Simulation summary

Formula & Symmetry & Case & Functional & Remark & Result & experiment \\
\hline
(100)-oriented SrCdSi$_3$ surface & I4mm, No. 107 & film 4.6 angstroms in thickness & PBEsol & - & surface energy 0.70 J/m² & - \\
CrO$_2$ & - & slab model of the (001) surface, thickness ≈ 7 Å, S substituted for the outermost O & WC & - & density of states within about 0.2 eV of the Fermi level 0.326 states/eV per atom; spin polarisation near the Fermi level 98.09 %; largest spin moment on one atom 2.017 μB & - \\
ReCoP & Pnma & (010) surface, 7.6 Å film & PBE & - & surface energy 2.22 J/m² & - \\
(10$\bar{1}$0)-oriented C14 YOs$_2$ surface & P6$_3$/mmc, No. 194 & film 13.6 angstroms in thickness & PBEsol & - & work function 3.21 eV & - \\
(11$\bar{2}$0)-oriented ordered Ge$_{0.5}$Si$_{0.5}$C surface & R3m, No. 160 & film 6.3 angstroms in thickness & PET-MAD-S 1.6 (machine-learned potential) & - & surface energy 2.04 J/m² & - \\
InAs & P3m1, No. 156 & - & HSE06 & - & calculated widest gap near the Fermi level 0.596 eV; calculated gap between filled and empty levels 0.596 eV & InAs (zinc blende, F-43m): band gap 0.36 eV \\
fluorite-type AuGa$_2$ & - & neutral interstitial H atom, Ga-rich case, periodic cell with 24 atoms & PET-MAD-S 1.6 (machine-learned potential) & - & formation energy 1.00 eV & - \\
ordered In$_{0.5}$Al$_{1.5}$O$_3$ & R3, No. 146 & neutral missing Al atom (site 3 of 3), supercell of 40 atoms & PBEsol & - & mean outward shift of the defect site's first shell of neighbours 0.175 Å; largest shift of a host atom 0.200 Å & - \\
TiOsP & P31m, No. 157 & neutral missing Os atom, supercell of 27 atoms & WC & - & density of states within about 0.4 eV of the Fermi level 0.617 states/eV per atom & - \\
Mo$_3$CrN$_4$ & P$\bar{3}$m1, No. 164 & - & PBE & doubtful & elastic constant C33 752.5 GPa; elastic constant C44 213.6 GPa; Poisson's ratio (Hill average) 0.243; longitudinal speed of sound in a polycrystal 8.624 km/s; transverse speed of sound in a polycrystal 5.024 km/s; elastic Debye temperature 779.4 K & - \\
ordered Sn$_{0.2}$Ge$_{0.2}$Si$_{0.6}$ & R3m, No. 160 & - & rev-vdW-DF2 & - & density of states within about 0.4 eV of the Fermi level 0.054 states/eV per atom & - \\
(111)-oriented L12-ordered Fe$_3$Pt surface & - & film 8.6 angstroms in thickness & PBE & - & magnetic moment 2.19 μB per atom & - \\
TaWMoSi6 & Cm & neutral H interstitial, 27-atom cell, from the pure elements & SCAN & doubtful: it includes the strain energy of another functional's geometry & formation energy 0.70 eV & - \\
(110)-oriented LaAlGe surface & I4$_1$md, No. 109 & film 7.7 angstroms in thickness & PBE & - & mean distance to the nearest neighbour 2.716 Å; distance between the film's outermost nuclei 6.108 Å; shortest distance between two atoms 2.484 Å & - \\
HfTaSi & Fmmm, No. 69 & - & r2SCAN & - & density of states within about 0.4 eV of the Fermi level 0.493 states/eV per atom & - \\
CdPSe$_3$ & R$\bar{3}$, No. 148 & - & rVV10 & - & formation energy -0.28 eV per atom & - \\
(100)-oriented Bi$_2$NbVO$_8$ surface & I$\bar{4}$m2, No. 119 & film 3.7 angstroms in thickness & r2SCAN & - & electron affinity 3.89 eV & - \\
alpha-GeSe & - & 2D form, 3-layer-thick film & rev-vdW-DF2 & - & mean distance to the nearest neighbour 2.571 Å; height between the outermost atoms 13.65 Å; mean spacing of the layers 5.497 Å & - \\
Mg5ZnO6 & C2/m & F substituting for O (next to 4 Mg and 2 Zn), 1 in 12 & PBEsol & doubtful & net spin moment of the cell 0.105 μB; largest spin moment on one atom 0.009 μB & - \\
calcite-type VBO3 & R-3c & - & PBE & - & volume 9.1 Å³ per atom & volume 8.64 Å³/atom (diffraction) \\
Al2Co & P-3m1 & - & r2SCAN & - & magnetic moment 0.26 μB per atom & - \\
orthorhombic tridymite (SiO$_2$) & C222$_1$, No. 20 & - & PBE & - & formation energy -2.81 eV per atom & SiO2 (alpha quartz, P3121): formation enthalpy -910.94 kJ/mol, or -3.1471 eV/atom \\
(11$\bar{2}$0)-oriented Al$_2$NP surface & P3m1, No. 156 & film 3.5 angstroms in thickness & HSE06 & - & ionization energy 6.37 eV & - \\
ordered In$_{0.5}$Ga$_{0.5}$Se & R3m, No. 160 & - & r²SCAN+rVV10 & - & hole mass (harmonic mean over directions) 0.195 m_e & - \\